Simulation summary

Compound; Space group; Case; Functional; Remark; Result; experimental value
IrAg; Pm-3m; -; RPA@PBEsol; doubtful: it includes the strain energy of another functional's geometry; formation energy 0.80 eV per atom; -
Ba2PtNiS6; Fm-3m; -; HSE06; doubtful: it includes the strain energy of another functional's geometry; formation energy -0.76 eV per atom; -
MoWO5; No. 38; -; PET-OMat-S (machine-learned potential); without LO-TO splitting; highest zone-center phonon 843 cm⁻¹; -
MgZrIrAl; No. 216; -; MACE-MPA-0 (machine-learned potential); -; "longitudinal speed of sound in a polycrystal 5.435 km/s; transverse speed of sound in a polycrystal 2.788 km/s; elastic Debye temperature 362.2 K"; -
CuAu2Sn4; No. 12; -; BEEF-vdW; doubtful: it includes the strain energy of another functional's geometry; formation energy -0.04 eV per atom; -
KV2S2O; P4/mmm; +0.8% biaxial strain in the (001) plane; PBEsol; -; strain normal to the (001) plane -0.458 %; -
ordered Sr0.5Ca0.5Y2O4; No. 216; -0.8% biaxial strain in the (001) plane; PET-MAD-S 1.6 (machine-learned potential); -; "energy relative to the unstrained cell 0.924 meV/atom; mean in-plane stress, positive in tension -1.113 GPa"; -
COTe; No. 160; at 2 GPa; PBEsol+D3; -; lowest optical phonon at the zone centre (negative if imaginary) 115.5 cm⁻¹; -
C2N4O4S3; No. 15; at 4.5 GPa; HSE06+D3(BJ); -; volume 12.5 Å³ per atom; C2N4O4S3 (C2/c) at ambient pressure: volume = 15.61 Å³/atom (293 K, diffraction)
La2NiSi3; No. 189; -; MS-PBEl; doubtful: it includes the strain energy of another functional's geometry; formation energy -0.61 eV per atom; -
Li5AgS4; No. 12; -; HSE06; doubtful: it includes the strain energy of another functional's geometry; formation energy -0.96 eV per atom; -
HfCdGa2; P4/mmm; on the lattice of HfZnGa2; MACE-MPA-0 (machine-learned potential); -; "elastic constant C44 94.48 GPa; Poisson's ratio (Hill average) 0.314; longitudinal speed of sound in a polycrystal 5.293 km/s; transverse speed of sound in a polycrystal 2.754 km/s; elastic Debye temperature 360.1 K"; -
Cu2SnGeO6; Pmm2; -1.5% biaxial strain in the (001) plane, other dimensions held; LDA; -; density of states within about 0.2 eV of the Fermi level 0.470 states/eV per atom; -
VSn3S7Se; P3m1; -3% biaxial strain in the (0001) plane; rVV10; -; volume 22.0 Å³ per atom; -
MnCoPd2Ni2; P2/m; -; PET-OMat-S (machine-learned potential); -; lowest optical phonon at the zone centre (negative if imaginary) 62.81 cm⁻¹; -
CsHfI3; No. 194; -; MACE-MPA-0 (machine-learned potential); -; volume 41.9 Å³ per atom; -
Rb2CuBr7; I4/mmm; -; PET-MAD-S 1.6 (machine-learned potential); without LO-TO splitting; highest zone-center phonon 298 cm⁻¹; -
SnSi6C3Ge4; No. 8; -; r²SCAN; -; density of states within about 0.4 eV of the Fermi level 0.161 states/eV per atom; -
IrCoRhAl4; No. 38; +2% biaxial strain in the (001) plane; r²SCAN; -; "density of states within about 0.2 eV of the Fermi level 0.415 states/eV per atom; energy relative to the unstrained cell 12.21 meV/atom; mean in-plane stress, positive in tension 6.556 GPa"; -
BaMnZnF6; No. 149; -; mBEEF; doubtful: it includes the strain energy of another functional's geometry; formation energy -3.20 eV per atom; -
ordered Hf0.75Zr0.25O2; No. 115; -2% biaxial strain in the (110) plane; MACE-MPA-0 (machine-learned potential); -; "energy relative to the unstrained cell 12.06 meV/atom; mean in-plane stress, positive in tension -8.948 GPa"; -
Co9AgCu2; No. 2; P-1 order with 50% unlike pairs; r²SCAN; doubtful: it includes the strain energy of another functional's geometry; formation energy 0.18 eV per atom; -
In2Al5As6Sb; No. 160; +1.5% uniaxial strain along [1-100], other dimensions held; HSE06; -; calculated smallest direct gap 0.293 eV; -
post-perovskite magnesium metagermanate; No. 63; -1% biaxial strain in the (001) plane; HSE06; -; calculated smallest direct gap 4.934 eV; unstrained MgGeO3 (Pbca): optical gap = 5.68 eV (polycrystal, 295 K, diffuse reflectance)